According to hybrid DFT (HSE06), α-H2Mg(100) surface (15.6 Å film) has a calculated lowest direct bandgap of 4.683 eV.
At the DFT-PBEsol level, neutral germanium on the silicon site (GeSi) (site 2 of 5) in Ge2Si5 (No. 12) (42-atom cell) shows an average outward movement of the atoms coordinating the defect site of 0.039 Å and a maximum displacement of a host atom from its unrelaxed position of 0.040 Å.
At the DFT (r2SCAN) level, CoNi2Si6 (No. 71) shows a V/N of 12.7 Å3/atom.
At the revPBE level, a sheet of alpha-GeSe (Pnma) (1 layer) shows an EA of 3.22 eV. Experimentally, GeSe (Pnma) has an electron affinity of 4.27 eV (ionisation energy less the band gap).